Heusler Co2FeGa / phonons alone in PBEsol, with the spins held in order, at 300 K / phonon-limited electron MFP at 300 K: 22.1 nm / resistivity due to electron-phonon scattering at 300 K: 6.09 uOhm cm [observed: resistivity = 20 μΩ cm (polycrystal, 295 K, DC four-terminal)]
Cr23C6-type Fe23B6 / phonons alone in PBEsol, with the spins held in order, at 300 K / phonon-limited electron MFP at 300 K: 2.6 nm / resistivity due to electron-phonon scattering at 300 K: 104.87 uOhm cm
NbMnB3 (Cmcm, orthorhombic) / phonons alone in PBEsol, with the spins held in order, at 300 K / phonon-limited electron MFP at 300 K: 10.5 nm / resistivity due to electron-phonon scattering at 300 K: 21.57 uOhm cm
MnCo3Ga4 (P4/mmm) / phonons alone in PBEsol, with the spins held in order, at 300 K / phonon-limited electron MFP at 300 K: 21.8 nm / resistivity due to electron-phonon scattering at 300 K: 10.95 uOhm cm